Simulation summary

| compound | symmetry | case | method | remark | result | experimental value |
|---|---|---|---|---|---|---|
| (010) monoclinic ordered Sc0.5In0.5N surface | C2/m | 6.5 Å thick film | DFT-r2SCAN | - | mean nearest-neighbour (NN) spacing 2.121 Å; film thickness t from the outermost nuclear positions 4.942 Å; shortest nearest-neighbor distance 2.036 Å | - |
| monoclinic W3Nb2TaC5 | Cm | - | vdW-DF-cx | doubtful: it includes the strain energy of another functional's geometry | excess enthalpy over a mechanical mixture of Cm Nb3W3C5 and Cm Ta3W3C5 -4.964 meV per atom | - |
| HfZrTi2O8 | Pm | - | LDA+U | - | excess enthalpy over a mechanical mixture of P21/m ZrTiO4 and P21/m HfTiO4 -0.016 meV per atom | - |
| (10-10) wurtzite ZnS surface | P63mc | 6.6 Å thick film | DFT-PBEsol | - | surface energy 0.5 J/m^2 | - |
| tetragonal Hg4RbAs3 | P4/mmm | - | HSE03 | - | computed energy band gap 0.0 eV | - |
| rhombohedral HfSnO3 | R-3 | - | LAK | doubtful: it includes the strain energy of another functional's geometry | ΔH_f -2.9 eV/atom | - |
| rhombohedral ordered CdS0.5Se0.5 | R3m | - | DFT-PBE | - | mean atomic volume 28 Å^3/atom | - |
| LaYO2H2 | P4/nmm | - | vdW-DF-cx | - | conduction-band effective mass 0.79 m_0 | - |
| (100) orthorhombic HInO2 surface | Pmn21 | 6.7 Å thick film | PBE+D3 | - | computed energy band gap 1.6 eV | HInO2 (Pmn21): optical gap = 3.7 eV (at an unstated temperature, by diffuse reflectance, on a powder) |
| orthorhombic PbSnSi4Ge6 | C222 | - | DFT-PBEsol | - | average DOS within approximately ±0.4 eV of the Fermi level 0.080 states/eV per atom; excess enthalpy over a mechanical mixture of I-4m2 SnSi2Ge3 and I-4m2 PbSi2Ge3 0.863 meV per atom | - |
| MoGeSi | I4mm | neutral Ge-on-Mo antisite, 27-atom cell, from the pure elements | DFT (LDA) | - | E_f 4.8 eV | - |
| monoclinic GaAlInScO6 | Cm | - | DFT-PBEsol | - | ΔH_f -2.6 eV/atom | - |
| (001) monoclinic NaO3Cl surface | P21/m | 6.2 Å thick film | HSE06@PBE | - | IP 7.8 eV | - |
| cubic Nb2SrBaO6 | Fm-3m | - | optB88-vdW | doubtful: it includes the strain energy of another functional's geometry | excess enthalpy over a mechanical mixture of Pm-3m SrNbO3 and Pm-3m BaNbO3 4.548 meV per atom | - |
| hexagonal Al3MgB8 | P6/mmm | - | DFT-PBE | - | unit cell dimension a 3.026 Å; lattice constant c 13.30 Å | - |
| tetragonal SnZrTe | P4/nmm | neutral Te on the Zr site, calculated in a cell of 24 atoms | DFT (LDA) | - | average outward relaxation of the first-neighbor shell around the defect 0.099 Å; max. displacement of host atoms 0.156 Å | - |